BiSb$_5$Se$_9$, 2D sheet, +0.8% uniaxial strain in its plane, at right angles to a shortest lattice vector; GGA-PBEsol; effective mass of electrons 0.11 mₑ
Na$_2$CuClBr$_2$ (space group P3m1); PET-MAD-S 1.6 (machine-learned potential); atomic volume 22.4 Å³/atom
Bi2Se3, sheet; GGA-PBE; valence band maximum below the vacuum level 6.00 eV
ordered Sn$_{0.25}$Ge$_{0.75}$S (space group Pm); DFT-LDA; theoretical minimum direct band gap 1.107 eV; vs experimental value: Sn0.25Ge0.75S (Pnma): smallest direct gap 1.43 eV (nanostructure, diffuse reflectance)
Ag$_2$CuSn (space group Pmm2), +0.5% uniaxial strain along [001]; GGA-PBEsol; atomic volume 16.8 Å³/atom
palmierite-type strontium orthovanadate, +1.2% uniaxial strain along [0001]; GGA-PBEsol; atomic volume 13.9 Å³/atom; vs experimental value: unstrained Sr3V2O8 (R-3m): volume 14.10 Å³/atom (diffraction)
RuCo$_4$Cu (space group C2/m), -1.2% uniaxial strain along [100]; MACE-MPA-0 (machine-learned potential); strain energy per atom 1.564 meV atom⁻¹; uniaxial normal stress (compression negative) -3.548 GPa
HfWSi$_2$ (space group P4/mmm); r²SCAN (remark: doubtful: it includes the strain energy of another functional's geometry); enthalpy of formation -0.13 eV per atom
Y$_2$Sc$_4$GaN$_7$ (space group R3m); PET-OMat-S (machine-learned potential); atomic volume 12.2 Å³/atom
Zn$_2$ZrTiO$_6$ (space group C2/m), +2% biaxial strain in the (001) plane, other dimensions held; rigid-ion Morse (force field); strain energy per atom 11.41 meV atom⁻¹; ⟨σ$_∥$⟩ (tension positive) 7.060 GPa
ordered HfSe$_{0.5}$S$_{0.5}$ (space group Imm2); LDA (VWN); theoretical energy band gap 0.00 eV
LiCH$_3$O$_3$ (space group Pna2$_1$); MACE-MPA-0+D3(BJ) (machine-learned potential) (remark: without LO-TO splitting); ω$_{max}$(Γ) 3414 1/cm
zinc blende cadmium(II) selenide, +1.5% biaxial strain in the (111) plane; PBE+D4 (remark: without LO-TO splitting); ω$_{max}$(Γ) 165 1/cm; vs experimental value: unstrained CdSe (zincblende, F-43m): zone-centre TO phonon 169 cm⁻¹ (300 K)
YScAlN$_3$ (space group Imm2); DFT-LDA; atomic volume 11.2 Å³/atom
ordered W$_{0.5}$Mo$_{0.5}$O$_3$ (space group P4mm), -0.5% biaxial strain in the (001) plane; PET-MAD-S 1.6 (machine-learned potential); strain energy per atom 0.791 meV atom⁻¹; ⟨σ$_∥$⟩ (tension positive) -1.794 GPa
FeSiAs (space group F-43m); GGA-PBEsol (remark: without LO-TO splitting); ω$_{max}$(Γ) 287 1/cm
NiAg2Al5 (space group Pmm2), +2.4% biaxial strain in the (001) plane, other dimensions held; GGA-PBE; density of states N(E) averaged over approximately E$_F$ ± 0.2 eV 0.349 states/eV per atom
Ti$_4$NbN$_5$ (space group R-3m); PET-MAD-S 1.6 (machine-learned potential); Voigt–Reuss–Hill shear modulus 142.3 GPa; Young's modulus (Voigt–Reuss–Hill average) 360.4 GPa; elastic tensor component C$_{11}$ 432.2 GPa; elastic tensor component C$_{12}$ 139.2 GPa; elastic tensor component C$_{13}$ 195.0 GPa; elastic tensor component C$_{33}$ 395.0 GPa
ordered Ta$_{0.5}$Nb$_{0.5}$P (space group P-6m2); GGA-PBE; atomic volume 16.0 Å³/atom
open-framework Si (Si24) (space group Cmcm), -1.5% biaxial strain in the (100) plane; SevenNet-0 (machine-learned potential); atomic volume 21.6 Å³/atom; vs experimental value: unstrained Si (Fd-3m): volume 20.02 Å³/atom (300 K, diffraction)
Bh-ordered CoPt; r²SCAN; density of states N(E) averaged over approximately E$_F$ ± 0.2 eV 0.862 states/eV per atom; mean magnitude of the group velocity on the Fermi surface 4.215 10⁵ m/s; near-E$_F$ spin polarization -64.06 %; largest atomic spin magnetic moment 2.082 Bohr magnetons; vs experimental value: CoPt (P4/mmm): ordered moment 1.7 μB (for Co, on a powder)
Cd2Sc2InGaO8 (space group C2/m), -1% biaxial strain in the (010) plane; WC; theoretical minimum direct band gap 1.783 eV
ZnHfO3 (space group R3c); SCAN; theoretical minimum direct band gap 4.186 eV
Pb$_2$CoHgO$_4$ (space group P4/mmm); r²SCAN; density of states N(E) averaged over approximately E$_F$ ± 0.2 eV 0.434 states/eV per atom; near-E$_F$ spin polarization -68.51 %; largest atomic spin magnetic moment 1.487 Bohr magnetons
Rb$_4$SnS$_4$ (space group P-43m); GGA-PBEsol; ν$_H$ 0.291; longitudinal wave speed c$_L$ in a polycrystal 2.881 km s⁻¹; polycrystalline transverse sound velocity 1.563 km s⁻¹; elastic Debye temperature θ$_D$ 161.8 K
Cu$_3$SbTe$_4$ (space group Pm-3m); PET-OMat-S (machine-learned potential); atomic volume 23.8 Å³/atom
MnFePt$_2$ (space group Pmmm); rSCAN (remark: not the ground state); net magnetization 2.08 μB per atom
α-quartz SiO2 (space group P3221), -3% biaxial strain in the (0001) plane; HSE06@PBE; theoretical energy band gap 7.68 eV; vs experimental value: unstrained SiO2 (quartz, P3121): band gap 9.0 eV (approximate)
SrPbTi$_2$O$_6$ (space group P4/mmm); GGA-PBEsol; cell parameter a 3.908 Å; length of lattice vector c 7.822 Å; mass per unit volume 6.765 g/cm³; average nearest-neighbor distance ⟨d$_{NN}$⟩ 2.111 Å
Ru$_2$Ni (space group P6$_3$/mmc); WC (remark: doubtful: it includes the strain energy of another functional's geometry); enthalpy of formation 0.10 eV per atom
cubic boron monoarsenide (space group F-43m), +2.25% shear strain between [001] and [110]; GFN1-xTB (tight binding) (remark: without LO-TO splitting); ω$_{max}$(Γ) 714 1/cm; vs experimental value: unstrained BAs (zinc blende, F-43m): highest zone-centre phonon 698 cm⁻¹ (single crystal, 294 K, Raman spectroscopy)
WC-type NbN (space group P-6m2); PW91; density of states N(E) averaged over approximately E$_F$ ± 0.2 eV 0.116 states/eV per atom; energy relative to the rock-salt phase -173.7 meV atom⁻¹